Computed values

cubic PtCuAl [F-43m] by PET-OMat-S (machine-learned potential) -> mean atomic volume 15.9 Å3/atom
ZrSi [Cmmm] by WC -> mean atomic volume 17.7 Å3/atom [experimental value: ZrSi (Cmcm): volume 17.49 Å³/atom (diffraction)]
cubic perovskite CsCdF3, +1.2% uniaxial strain along [001] by r²SCAN -> mean atomic volume 18.2 Å3/atom
monoclinic PtPd3Si4 [Pm], +3.6% biaxial strain in the (010) plane by r²SCAN -> mean atomic volume 15.2 Å3/atom
tetragonal Y2AgO4 [I4/mmm], at 4 GPa by PET-OMAD-S (machine-learned potential) -> mean atomic volume 12.7 Å3/atom
monoclinic LaAsTe3 [P21/m] by MACE-MPA-0 (machine-learned potential) (remark: doubtful: it relaxed to a cell whose proportions differ from the given one's by over 8%) -> mean atomic volume 31.0 Å3/atom
monoclinic Sn3SiO8 [P2] by rigid-ion Morse (force field) -> mean atomic volume 10.9 Å3/atom
monoclinic Na6ZnSn2 [C2/m] by GGA-PBE -> mean atomic volume 28.6 Å3/atom [experimental value: volume 28.26 Å³/atom (293 K, diffraction)]
monoclinic ScAlO3 [Cm], -1% biaxial strain in the (100) plane by rigid-ion Morse (force field) -> mean atomic volume 11.1 Å3/atom [experimental value: unstrained ScAlO3 (Pnma): volume 9.30 Å³/atom (diffraction)]
tetragonal MgCdS2 [I-42d] by PET-OMAD-S+D3(BJ) (machine-learned potential) -> mean atomic volume 22.9 Å3/atom
monoclinic Mo4S7Se [Cm], +1.5% uniaxial strain along [010] by r2SCAN+D3(BJ) -> mean atomic volume 18.4 Å3/atom
orthorhombic LiLaZnAs2 [Pmmm], at 5 GPa by SevenNet-0 (machine-learned potential) (remark: doubtful: it relaxed to a cell whose proportions differ from the given one's by over 8%) -> mean atomic volume 19.5 Å3/atom